Calculated properties

Calculations on Mg₁₅CaO₁₆ in Pmmm with hybrid DFT (HSE06) yield a V/N of 9.6 A^3/atom. Calculations on GaNi₃Ge₂Si₃ in Imm2 with revTPSS yield a V/N of 13.9 A^3/atom. Calculations on Co₅Th in P6/mmm (NSP calculation) with DFT (r2SCAN) yield a V/N of 13.3 A^3/atom. Experiment gives Co5Th (P6/mmm) a volume of 14.43 Å³/atom (diffraction). Calculations on ThCr2Si2-type Co₂ScSi₂ with DFT (r2SCAN) yield a V/N of 13.4 A^3/atom. With r²SCAN+rVV10, we obtain for BaLa6ThAs7S in P4/mmm a V/N of 29.4 A^3/atom. With r²SCAN+rVV10, we obtain for Ba5P9 in Fdd2 a V/N of 27.2 A^3/atom. Experiment gives Ba5P9 (Fdd2) a volume of 27.18 Å³/atom (diffraction). With DFT (r2SCAN), we obtain for AgHgCdGaS4 in Pc a V/N of 23.6 A^3/atom. Calculations on HgPd₈K₃ in Cm with DFT (r2SCAN) yield a V/N of 19.9 A^3/atom.